Simulation summary

* lead sulfide PbS in #186: r2SCAN shifted to the HSE06 gap + SOC refractive index at long wavelengths 3.56, electronic permittivity 12.7, refractive index at 589 nm 4.30, birefringence at long wavelengths 0.283, birefringence at 589 nm 0.617, onset of direct absorption at 1 per μm 0.59 eV [experimental value: PbS (Fm-3m): electronic permittivity 17.2; PbS (galena, Fm-3m): refractive index 4.3 (single crystal, absorbing crystal)]
* MgNH in #175: r2SCAN shifted to the HSE06 gap onset of direct absorption at 1 per μm 3.58 eV, calculated onset above band gap 0.07 eV, onset of direct absorption at 10 per μm 4.55 eV, direct absorption at 589 nm 0.00 per μm, efficiency of an ideal solar cell 0.5 μm thick by direct absorption 0.9 %